| Compound | Space group | Case | Method | Atomic volume [Å^3/atom] | expt. |
|---|---|---|---|---|---|
| 1T-lithium titanium disulfide | P3̄m1, trigonal | (112̄0) biaxial strain, ε = -0.8% | DFT-LDA | 14.6 | unstrained LiTiS2 (P-3m1): volume = 16.03 Å³/atom (diffraction) |
| tetragonal NaZnAs | P4/nmm, tetragonal | - | DFT-LDA | 19.0 | - |
| tetragonal PbS₂ (lead disulfide) | P4₂/mnm, tetragonal | - | r²SCAN | 26.6 | - |
| cubic ordered Zn₀.₂₅Hg₀.₇₅Se | P4̄3m, cubic | - | GGA-PBEsol | 27.2 | - |